First-principles data

| crystal | symmetry | system | experimental value | theory | remark | result |
|---|---|---|---|---|---|---|
| mercury sulfide | No. 186 | neutral Hg vacancy defect (site 3 of 3), 36-atom cell, S-rich | - | revPBE | doubtful: it includes the strain energy of another functional's geometry | defect formation energy 2.01 eV |
| Al3 Sc2 Ta2 | No. 65 | neutral Al-on-Sc antisite defect, 28-atom cell | - | DFT (PBEsol) | - | density of states within about 0.4 eV of the Fermi level 0.547 states/eV per atom |
| Ge2 N2 O1 (010) surface | No. 36 | 8.7 Å film | - | DFT (PBEsol) | - | mean distance to the nearest neighbour 1.770 Å; distance between the film's outermost nuclei 7.295 Å; shortest distance between two atoms 1.719 Å |
| iron(III) bromide | No. 148 | two-dimensional crystal, 1 layer | - | rev-vdW-DF2 | - | ionization potential 6.56 eV |
| Cd2 S3 Zn1 | No. 156 | In replacing Zn (site 1 of 2), 1 in 6 | - | DFT (PBE) | - | lattice constant a 4.114 Å; lattice constant c 20.16 Å; mean distance from the doped site to its 4 nearest neighbours 2.677 Å; change in volume per atom 2.207 % |
| InTe | - | neutral In vacancy in a sheet, 36-atom cell | - | DFT (PBEsol) | - | height between the outermost atoms 5.585 Å; mean outward shift of the defect site's first shell of neighbours -0.772 Å; largest shift of a host atom 1.344 Å |
| Mo1 Ru1 (11-20) surface | No. 187 | 8.2 Å film | - | DFT (PBEsol) | - | density of states within about 0.2 eV of the Fermi level 1.023 states/eV per atom |
| C1 Cr1 Te1 (100) surface | No. 31 | 8.5 Å film | - | DFT (PBE) | - | mean distance to the nearest neighbour 2.014 Å; distance between the film's outermost nuclei 8.960 Å; shortest distance between two atoms 1.901 Å |
| Ba2Li2CS | P-6m2 | - | - | PBE0@PBE | - | calculated band gap 1.73 eV |
| As1 Ga3 N1 P1 | No. 4 | - | - | PBE0 | - | calculated band gap 2.89 eV |
| monoclinic Nb6C5 (110) surface | - | 13.5 Å film | - | DFT (PBE) | doubtful: it includes the strain energy of another functional's geometry | surface energy 2.68 J/m² |
| B11 TiAg | P4/nmm | (110) surface, 4.1 Å film | - | DFT (r2SCAN) | - | work function 3.86 eV |
| rutile SnO2 | P42/mnm | (100) surface, 9.5 Å film | - | DFT-LDA | doubtful: it includes the strain energy of another functional's geometry | surface energy 1.54 J/m² |
| Si2 V1 Y1 (010) surface | No. 26 | 16.1 Å film | - | DFT (PBE) | - | mean distance to the nearest neighbour 2.535 Å; distance between the film's outermost nuclei 15.02 Å; shortest distance between two atoms 2.376 Å |
| beta-zirconium nitride chloride | - | two-dimensional crystal, 1 layer | - | r2SCAN+rVV10 | - | cleavage energy 0.24 J/m² |
| hafnium silicate (010) surface | No. 65 | 6.6 Å film | - | DFT (PBEsol) | - | electron affinity 5.32 eV |
| ordered Sn0.5Si0.5O2 (100) surface | No. 31 | 4.4 Å film | - | DFT-LDA | - | ionization potential 7.05 eV |
| CdO | F-43m | (110) surface, 10.9 Å film | CdO (Fm-3m): mean surface energy 0.5 J/m² (rough surface enthalpy from heat of dissolution of powder, heat of solution calorimetry) | DFT (PBE) | - | surface energy 0.69 J/m² |
| B27 iron monoboride (010) surface | - | 8.8 Å film | - | DFT (r2SCAN) | doubtful: it includes the strain energy of another functional's geometry | surface energy 2.98 J/m² |
| Fe3 Sn1 | No. 194 | - | saturation moment per atom 1.7 μB (single crystal, 2 K, SQUID magnetometry) | DFT (PBEsol) | - | net moment 1.64 μB per atom |
| As2 Ga2 In1 P1 (100) surface | No. 44 | 6.1 Å film | - | DFT (PBEsol) | - | electron affinity 4.80 eV |
| ordered W0.5Mo0.5N | No. 194 | neutral Mo vacancy defect, 32-atom cell, from the pure elements | - | DFT (PBE) | - | defect formation energy -0.65 eV |
| PtPdGeSi | Pmn21 | neutral Pd vacancy, 32-atom cell | - | DFT (PBE) | - | density of states within about 0.4 eV of the Fermi level 0.277 states/eV per atom |
| Sc3InN4 | I4/mmm | (100) surface, 4.5 Å film | - | DFT (PBEsol) | - | electron affinity 2.61 eV |
| S1 Si1 Te1 | No. 24 | - | - | PW91 | - | energy of formation -0.30 eV per atom |
| rock-salt YBi | Fm-3m | (001) surface, 15.6 Å film | - | WC | - | density of states within about 0.2 eV of the Fermi level 0.135 states/eV per atom |
| rock-salt SnSe | Fm-3m | (001) surface, 12.0 Å film | - | WC | doubtful: it includes the strain energy of another functional's geometry | surface energy 0.22 J/m² |
| rhombohedral antimony (11-20) surface | No. 166 | 6.6 Å film | - | MACE-MPA-0 (machine-learned potential) | - | surface energy 0.41 J/m² |
| ordered Sn0.125Ge0.75Si0.125 | No. 156 | neutral Ge self-interstitial, 32-atom cell | - | DFT-LDA | - | density of states within about 0.4 eV of the Fermi level 0.153 states/eV per atom |
| Nb1 Pd1 Y1 (110) surface | No. 107 | 9.1 Å film | - | DFT (PBE) | - | work function 2.75 eV |
| S5 Se1 Zn6 | No. 156 | - | - | DFT (PBEsol) | - | lattice constant a 3.817 Å; lattice constant c 18.74 Å |
| ordered SrCl1.5I0.5 | No. 187 | - | - | DFT (r2SCAN) | - | volume 43.2 Å³ per atom |